Calculated properties

Task: estimate the HSE06@PBE result for K2MgPbO4 (No. 216).
Answer: computed band gap E_g 2.73 eV

Task: estimate the DFT-PBE result for Al2O3 (R3m) (-0.75% uniaxial strain along [11-20]).
Answer: computed band gap E_g 4.04 eV
In experiments on unstrained Al2O3 (corundum (alpha), R-3c), the optical gap is 8.8 eV (300 K, optical spectroscopy).